First-principles data

Within r2SCAN meta-GGA, ZnRhIrTa (space group I4̄m2, No. 119) is found to have a calculated band gap of 0.00 eV.
NiMnPdCo (space group R3̄m, No. 166) ((4,4) superlattice) was studied in DFT (PBEsol), where its formation energy equals 0.12 eV per atom.
SnCs₂GeI₆ (space group Fm3̄m, No. 225) ((1,1) superlattice) was studied in HSE06@PBE (remark: doubtful: the k-mesh, or the interpolation on it, may be too coarse), where its calculated band gap equals 0.58 eV. In experiments on SnCs2GeI6 (alloy, R3m), the band gap is 1.5 eV (film, optical absorption).
Within rSCAN, Ni₆PdCoGe₄ (space group P4mm, No. 99) ((1,1) superlattice) (remark: doubtful: it includes the strain energy of another functional's geometry) is found to have a formation energy of -0.25 eV per atom.
HgCdTe₂ (space group P4/mmm, No. 123) ((1,1) superlattice) was studied in DFT-LDA, where its density of states within about 0.4 eV of the Fermi level equals 0.438 states/eV per atom.
elemental tin (space group P6/mmm, No. 191) was studied in r2SCAN meta-GGA, where its density of states within about 0.4 eV of the Fermi level equals 0.455 states/eV per atom.
3R-copper(I) aluminate was studied in r2SCAN meta-GGA, where its volume equals 9.9 Å³ per atom. In experiments on it, the volume is 10.04 Å³/atom (diffraction).
GaInAu₂Hf₂ (space group R3m, No. 160) ((2,2) superlattice) was studied in DFT (PBEsol), where its volume equals 20.7 Å³ per atom.
Within DFT (PBEsol), Y6HfTiO2 (space group P4/mmm) (1 + 1 superlattice) is found to have a formation energy of -1.10 eV per atom.
Within DFT (PBEsol), Co2V2Se3S3 (space group Pm) (1 + 1 superlattice) is found to have a density of states within about 0.4 eV of the Fermi level of 0.572 states/eV per atom.
Within DFT (PBEsol), Sr₂CdNBi (space group P4/mmm, No. 123) is found to have a volume of 24.8 Å³ per atom.
Mn2Co2Pt2AlGa (space group Pmn21) (2 + 2 superlattice) was studied in DFT (PBEsol), where its formation energy equals -0.44 eV per atom.